{"formula": "SrPbTi2O6", "sg": "P4mm", "case": "P4mm order with 33% unlike pairs", "xc": "DFT (PBEsol)", "volume [Å³/atom]": 12.0}
{"formula": "Ta2Nb2VN5", "sg": "#12", "xc": "SevenNet-l3i5 (machine-learned potential)", "volume [Å³/atom]": 10.5}
{"formula": "KSrLaTeO6", "sg": "#216", "xc": "SevenNet-0 (machine-learned potential)", "volume [Å³/atom]": 15.5}
{"formula": "TiW4Ru5", "sg": "P4/mmm", "case": "+2.4% biaxial strain in the (001) plane", "xc": "PET-MAD-S 1.6 (machine-learned potential)", "volume [Å³/atom]": 15.1}
{"formula": "SrMg2N2", "sg": "#99", "case": "ε_[100] = -1.5%, uniaxial", "xc": "DFT (PBEsol)", "volume [Å³/atom]": 16.0}
{"formula": "RhFeCoSi", "sg": "#216", "xc": "DFT-LDA", "volume [Å³/atom]": 11.4}
{"formula": "PrFe2Ge2", "sg": "I4/mmm", "experiment": "volume = 17.33 Å³/atom (diffraction)", "xc": "DFT (PBEsol)", "volume [Å³/atom]": 15.9}
{"formula": "hafnium silicate", "sg": "#166", "experiment": "HfSiO4 (I41/amd): volume = 10.73 Å³/atom (diffraction)", "xc": "LAK", "volume [Å³/atom]": 9.4}